LDA gives ScVTe4 (P-6m2) a magnetic moment of 0.15 Bohr magnetons per atom.
LDA predicts that MnAs (Fm3̄m) has a magnetic moment of 1.57 Bohr magnetons per atom. As measured, MnAs (NiAs type, P63/mmc) has a saturation moment per atom of 1.7 μB.
PBEsol predicts that MnFe3B4 (Pm) (-1% biaxial strain in the (001) plane) has a magnetic moment of 0.68 Bohr magnetons per atom.
PBE+U gives H₄NiO₂BrCl (Cm) a magnetic moment of 0.22 Bohr magnetons per atom.
PBE+U gives K2Fe2O3F2 (C2/m) a magnetic moment of 0.00 Bohr magnetons per atom.
r2SCAN gives V₂PBr (Amm2) (pressure: 10 GPa) a magnetic moment of 0.01 Bohr magnetons per atom.
LDA predicts that VSe₂ (Pa3̄) (remark: doubtful) has a magnetic moment of 0.92 Bohr magnetons per atom.
rev-vdW-DF2 predicts that CrVSe₂Te₂ (P6̄m2) ((0001) in-plane biaxial strain of +3%, no out-of-plane cell relaxation) has a magnetic moment of 0.48 Bohr magnetons per atom.
vdW-DF-C09 gives TiV₃O₈ (P2/m) (pressure: 15 GPa) a magnetic moment of 0.25 Bohr magnetons per atom.
LDA (VWN) predicts that FeCo (R-3m) (on the lattice of IrCo) has a magnetic moment of 2.13 Bohr magnetons per atom. Experiment gives unstrained FeCo (CuZn type, Pm-3m) a saturation moment per atom of 2.35 μB (0 K, ordered state).
PBE+U gives CuCrC₂O₆ (R3̄) a magnetic moment of 0.30 Bohr magnetons per atom.
rVV10 gives FeSb₂ (Pa3̄) a magnetic moment of 0.59 Bohr magnetons per atom.
PBE predicts that Zr2MoSnTe8 (P2/m) has a magnetic moment of 0.09 Bohr magnetons per atom.
PBE gives Hf₂TiVS₈ (Pm) a magnetic moment of 0.08 Bohr magnetons per atom.
PBEsol gives CuFeTa₂O₇ (C2) a magnetic moment of 0.42 Bohr magnetons per atom.
PBEsol gives Na4Mn4PAs3 (P4mm) a magnetic moment of 0.00 Bohr magnetons per atom.
PBE+D3(BJ) gives V₂S₃Te (Imm2) a magnetic moment of 0.10 Bohr magnetons per atom.
revPBE gives FeCo₆Pt (P4/mmm) (under biaxial strain of -1.5% in the (110) plane) a magnetic moment of 1.58 Bohr magnetons per atom.
TPSS gives HfZrV2S8 (P2/m) (+2.25% shear strain between [010] and [100]) a magnetic moment of 0.17 Bohr magnetons per atom.
HSE06 predicts that Hf₃Mo₂CrN₆ (P3m1) (remark: not the ground state) has a magnetic moment of 0.19 Bohr magnetons per atom.
PBE+D3(BJ) gives VSSe (P3m1) (under biaxial strain of +1% in the (0001) plane) a magnetic moment of 0.27 Bohr magnetons per atom.
PBE gives IrCo₂Ga₃ (P4/mmm) (pressure: 3 GPa) a magnetic moment of 0.10 Bohr magnetons per atom.
PBE gives L12 Fe₃Pt ((001) in-plane biaxial strain of +2%, no out-of-plane cell relaxation) a magnetic moment of 2.13 Bohr magnetons per atom. As measured, unstrained Fe0.75Pt0.25 (Pm-3m) has a saturation moment per atom of 2.15 μB.
PBE+U predicts that CaLuCrO₄ (Cmcm) has a magnetic moment of 0.00 Bohr magnetons per atom.